Simulation summary

r2SCAN+rVV10 gives wurtzite BeSe (space group P6$_{3}$mc) an atomic volume of 17.1 Å^3/atom.

DFT-r2SCAN gives the (210) face of orthorhombic LaPd$_{4}$B (space group Pnma) a vacuum work function of 3.81 eV.

r2SCAN+rVV10 gives Rh2InAl (space group Fm-3m) a net magnetization of 0.00 μ_B/atom.

DD-RSH-CAM with spin-orbit coupling gives tetragonal SiSe$_{2}$ (space group I$\bar{4}$2d) a calculated lowest direct band-to-band transition energy minus band gap in DD-RSH-CAM of 0.06 eV.

PBE0 gives trigonal Na$_{2}$Ca$_{11}$Mg$_{21}$Ga$_{2}$O$_{36}$ (space group P3m1) a formation energy per atom of -2.69 eV atom⁻¹.

DFT-r2SCAN gives Sc3Sb3N2 (space group P-3m1) a formation energy per atom of -1.19 eV atom⁻¹.

DFT-r2SCAN predicts that trigonal Ge$_{3}$Se$_{5}$ (space group P$\bar{3}$m1) has a formation energy per atom of -0.17 eV atom⁻¹.

r2SCAN+rVV10 gives rhombohedral NaTlIn$_{2}$Se$_{4}$ (space group R$\bar{3}$m) a K$_{0}$ of 48 GPa.

DFT-r2SCAN predicts that Lu6Pt14Cu7Be (space group P-1) has an atomic volume of 15.6 Å^3/atom.

DFT-r2SCAN predicts that the (021) face of monoclinic LiAl$_{16}$Te$_{8}$S$_{16}$ (space group Cm) (remark: perhaps lowered by a distortion) has a surface formation energy of 0.45 J m-2.

DFT-r2SCAN gives tetragonal LuPd$_{2}$ (space group I4/mmm) a net magnetization of 0.00 μ_B/atom.

DFT-r2SCAN predicts that triclinic SbB$_{7}$O$_{12}$ (space group P$\bar{1}$) has a K$_{0}$ of 25 GPa.

derived from HSE06, and from the study of self-trapping (r2SCAN+rVV10, with the carrier's self-interaction removed), with any spin-orbit correction predicts that orthorhombic Rb$_{2}$WO(O$_{2}$)F$_{4}$ (space group Cmc2$_{1}$) has a calculated conduction band minimum relative to the small hole polaron level, with any spin-orbit correction to E$_{g}$ of 1.94 eV.

DFT-r2SCAN gives tetragonal Ta$_{8}$W$_{7}$Au$_{6}$ (space group I4/mmm) an atomic volume of 16.9 Å^3/atom.

r2SCAN+U gives monoclinic Ti$_{15}$IrO$_{32}$ (space group C2) an atomic volume of 11.5 Å^3/atom.

DFT-r2SCAN gives the (001) face of orthorhombic Ta$_{2}$C (space group Cmce) a vacuum work function of 4.95 eV.

DFT-r2SCAN predicts that hexagonal PtB (space group P6$_{3}$/mmc) has an atomic volume of 11.0 Å^3/atom. Experiment gives it a volume of 9.91 Å³/atom (diffraction).

DFT-r2SCAN gives the (001) face of tetragonal Na$_{2}$Pd$_{9}$Hg (space group P4/mmm) a surface formation energy of 1.16 J m-2.

DFT-r2SCAN predicts that the (101) face of monoclinic CuIn$_{17}$Sb$_{6}$S$_{36}$ (space group Pm) has a surface formation energy of 0.21 J m-2.

DFT-HSE06 gives orthorhombic CaAlB$_{3}$O$_{7}$ (space group Cmme) a net magnetization of 0.00 μ_B/atom.

the study of doping limits (r2SCAN, against HSE06's band edges) predicts that cubic Ba$_{2}$CdSeO$_{6}$ (space group Fm$\bar{3}$m) has a p-type pinning energy relative to the VBM of 1.12 eV, an n-type doping limit below the CBM of -0.41 eV and a lower of the two doping limits, each measured into the gap from its band edge of -0.41 eV.

DFT-HSE06 predicts that monoclinic InAlS$_{3}$ (space group Cc) has an atomic volume of 25.0 Å^3/atom.

DFT-r2SCAN gives rhombohedral BaSiF$_{6}$ (space group R$\bar{3}$m) an atomic volume of 13.1 Å^3/atom. When it is measured, the volume is 13.08 Å³/atom (diffraction).

an optimally tuned hybrid with spin-orbit coupling gives ZnAl$_{2}$O$_{4}$ spinel (space group Fd$\bar{3}$m) a calculated band gap E$_{g}$ of 7.53 eV.

r2SCAN+rVV10 predicts that tetragonal Na$_{2}$ZnSn$_{2}$As$_{4}$ (space group P$\bar{4}$m2) has an atomic volume of 24.8 Å^3/atom.

r2SCAN+U gives the (30$\bar{1}$) face of monoclinic CuMg$_{4}$O$_{5}$ (space group C2/m) a surface formation energy of 0.84 J m-2.

r2SCAN0 predicts that Ba24HgHf5O34(O2) (space group P1) has an atomic volume of 18.4 Å^3/atom.

r2SCAN+rVV10 gives FrNb3O6 (space group R-3) a shear modulus μ of 38 GPa and a Young modulus of 100 GPa.

r2SCAN+rVV10 predicts that cubic SiB$_{31}$P$_{32}$ (space group P$\bar{4}$3m) has a shear modulus μ of 140 GPa and a Young modulus of 330 GPa.

r2SCAN+rVV10 gives tetragonal NaTa$_{7}$Ge$_{7}$Sb$_{7}$ (space group P4/nmm) a formation energy per atom of -0.23 eV atom⁻¹.

DFT-HSE06 predicts that tetragonal CsRbSc$_{2}$O$_{4}$ (space group P4/nmm) has a calculated band gap E$_{g}$ of 5.29 eV.

DFT-r2SCAN gives the (102) surface of K4Hf3Ti9N16 (space group P4mm) a surface formation energy of 1.26 J m-2.